First-principles data

According to DFT-PBE, Be2 Ge1 Nb1 Si1 Y1 (space group #156) (1 + 1 superlattice) has a theoretical electronic band gap of 0.00 eV.

According to GFN1-xTB (tight binding), C1 Ge1 Si2 (space group #31) has a theoretical electronic band gap of 0.23 eV.

According to HSE06@PBE, HgZnSiS4 (space group I-4) has a theoretical electronic band gap of 2.70 eV.

According to HSE06@PBE, ordered ZrSi0.5Ge0.5O4 (space group #82) has a theoretical electronic band gap of 6.20 eV.

At the DFT-PBE level, L10 PtFe (space group P4/mmm) shows a theoretical electronic band gap of 0.00 eV.

According to HSE06@PBE, ordered Al0.5Ga0.5N (space group #156) (3 + 3 superlattice) has a theoretical electronic band gap of 3.71 eV.

According to DFT (LDA), CdI2-type hafnium disulphide has a theoretical electronic band gap of 0.66 eV. Measurements on HfS2 (P-3m1) find a band gap of 2.06 eV (an indirect gap, at 20 K, by optical transmittance and thermoreflectance, on a single crystal).

According to SCAN, Ir1 Pt1 (space group #164) (4 + 4 superlattice) has a theoretical electronic band gap of 0.00 eV.

At the DFT-HSE06 level, an atomically thin sheet of tin(IV) sulfide (SnS2) shows a theoretical electronic band gap of 2.43 eV.

At the HSE06@PBE level, ordered Ga0.5Al0.5As0.5P0.5 (space group #115) (2 + 2 superlattice) shows a theoretical electronic band gap of 2.08 eV.

According to GW (G₀W₀@PBEsol), Al2SbBi (space group P-4m2) (remark: doubtful: the k-mesh, or the interpolation on it, may be too coarse) has a theoretical electronic band gap of 1.07 eV.

According to rev-vdW-DF2, an atomically thin sheet of B2 C1 Te1 (two layers, parallel, B over B) has a theoretical electronic band gap of 0.00 eV.

According to HSE06@PBE, an atomically thin sheet of ordered In0.5Ga0.5Te (two layers, turned 180°, Te over Te) has a theoretical electronic band gap of 1.65 eV.

At the DFT-HSE06 level, an atomically thin sheet of Hg1 Pb1 Te2 (two layers, turned 180°, Te over Te) (remark: doubtful: the k-mesh, or the interpolation on it, may be too coarse) shows a theoretical electronic band gap of 0.86 eV.

According to DFT-PBEsol, an atomically thin sheet of tantalum diselenide (TaSe2) (two layers, parallel, Se over a hollow) has a theoretical electronic band gap of 0.00 eV.

At the DFT (LDA) level, In1 N2 Y1 (space group #166) shows a theoretical electronic band gap of 1.88 eV.